Simulation summary

PBE gives tetragonal CaBaZr<sub>2</sub>O<sub>6</sub> (P4/mmm) a cell volume per atom of 15 Å³ per atom.
r2SCAN predicts that orthorhombic Nb<sub>2</sub>CN (Cmmm) (Cmmm order) (remark: doubtful: it includes the strain energy of another functional's geometry) has a ΔE<sub>f</sub> of -1.0 eV atom⁻¹.
GFN1-xTB (tight binding) predicts that monoclinic W<sub>4</sub>Se<sub>7</sub>Te (Cm) (-1.2% biaxial strain in the (100) plane) has a calculated min. direct gap of 1.292 eV.
PBE+D3(BJ) gives monoclinic W<sub>4</sub>SeS<sub>7</sub> (Cm) a cell volume per atom of 18 Å³ per atom.
PBEsol gives orthorhombic Ta<sub>2</sub>Nb<sub>2</sub>AsP<sub>3</sub> (Pmm2) (+1.2% uniaxial strain along [100]) a cell volume per atom of 16 Å³ per atom.
PBEsol gives orthorhombic SrSnO<sub>3</sub> (Imma) (-4.5% biaxial strain in the (001) plane) a lowest Γ-point phonon frequency excluding acoustic modes (imaginary reported as negative) of 104.3 cm⁻¹, a mean electronic dielectric constant ε<sub>∞</sub> of 4.309 and an isotropically averaged refractive index n(λ → ∞) of 2.076.
PBE predicts that a sheet of TiCl3 has a work function Φ of 5.2 eV.
r2SCAN predicts that rhombohedral Al<sub>2</sub>PAs (R-3m) has a cell volume per atom of 17 Å³ per atom.
r2SCAN+rVV10 gives a 2D sheet of HfZrSn<sub>2</sub>Se<sub>8</sub> (on the lattice of HfZrSn2S8) a valence band maximum below the vacuum level of 5.8 eV.
PBE predicts that rhombohedral Zr<sub>3</sub>Si<sub>3</sub>N<sub>8</sub> (R3) (+0.5% uniaxial strain along [0001]) has a reciprocal of the direction-averaged inverse hole effective mass of 1.972 m0, a ΔE vs. the undeformed cell of 0.273 meV per atom and an axial stress under uniaxial loading (tensile positive) of 1.506 GPa.
RPBE gives tetragonal Fe<sub>3</sub>Co<sub>2</sub>Ni (P4/mmm) (remark: doubtful: it includes the strain energy of another functional's geometry) a ΔE<sub>f</sub> of 0.0 eV atom⁻¹.
PBE predicts that orthorhombic LiSbO<sub>2</sub> (Pmma) (+3% biaxial strain in the (001) plane, other dimensions held) has a calculated min. direct gap of 1.978 eV.
PBEsol gives orthorhombic MgZnGeO<sub>4</sub> (Imma) (-1% uniaxial strain along [100]) a longest O bond length in the first coordination shell of 2.163 Å and an average transverse strain of 0.279 %.
optB88-vdW gives ScInCd2Al2O8 (Pm) a calculated min. direct gap of 1.641 eV.
PBEsol predicts that hexagonal HfZr (P-6m2) has a DOS within ~0.2 eV of E<sub>F</sub> of 0.909 states/eV per atom and a Fermi velocity averaged over the Fermi surface of 3.044 10⁵ m/s.
Experimentally, Mo (Im-3m) has a bulk modulus of 273 GPa (bcc, powder, 300 K, synchrotron XRD in diamond anvil cell). SevenNet-0 (machine-learned potential) gives bcc Mo a bulk modulus B of 252 GPa.